OSc2Zn (R3m, No. 160)
functional: r2SCAN
density of states N(E) averaged over approximately EF ± 0.2 eV: 0.736 states/eV per atom
average electron speed at the Fermi level: 2.548 10⁵ m/s
free-carrier plasma energy averaged over all directions: 3.355 eV
ωp (basal plane): 3.813 eV
intraband plasma energy for polarisation parallel to the c axis: 2.166 eV
orientation-averaged ρλ product: 14.56 10⁻¹⁶ Ω m²

B2 IrAl (Pm-3m), +1.5% biaxial strain in the (110) plane
functional: M06-SX
volume per atom: 13.6 Å3/atom

MnP2RhSr (I-4m2, No. 119)
functional: r2SCAN
density of states N(E) averaged over approximately EF ± 0.2 eV: 0.473 states/eV per atom
isotropic shear modulus μ (Hill approximation): 52.72 GPa
E_Hill: 132.8 GPa
C11: 217.0 GPa
C12: 73.69 GPa
C13: 58.37 GPa

CoRe2Sn3 (Cmmm, No. 65)
functional: HSEsol
density of states N(E) averaged over approximately EF ± 0.2 eV: 0.380 states/eV per atom

VTi3C4 (I4/mmm)
functional: mBEEF
calculated electronic band gap: 0.00 eV

ordered Cd0.8Hg0.2S (I-4m2, No. 119)
functional: LDA
remark: without LO-TO splitting
highest optical phonon frequency at Γ: 307 cm⁻¹

AlPO4 (P21), +2.4% biaxial strain in the (001) plane
functional: SOGGA
volume per atom: 16.4 Å3/atom
experiment: unstrained AlPO4 (P3121): volume = 12.89 Å³/atom (diffraction)

Co3HfZn2 (P4/mmm, No. 123)
functional: LDA
density of states N(E) averaged over approximately EF ± 0.2 eV: 0.624 states/eV per atom
highest spin moment of any atom: 0.000 μ_B